When Co2Pd2Ni3 [C2/m] is calculated with PET-OMat-S (machine-learned potential), the V/N is 12.2 Å^3/atom.
When PtHf$_{2}$Se$_{3}$Te$_{3}$ [Cm] (+1.6% uniaxial deformation along [100]) is calculated with r2SCAN+D3(BJ), the V/N is 27.0 Å^3/atom.
When Ga$_{4}$PdCo$_{2}$Ir [R$\bar{3}$m] is calculated with DFT-PBEsol, the V/N is 12.9 Å^3/atom.
We ran PET-MAD-S 1.6+D3(BJ) (machine-learned potential) on cubic NbKO$_{3}$ (external pressure of 12 GPa) and found that its V/N is 11.9 Å^3/atom. As measured, NbKO3 (P4mm) at ambient pressure has a volume of 12.98 Å³/atom (diffraction).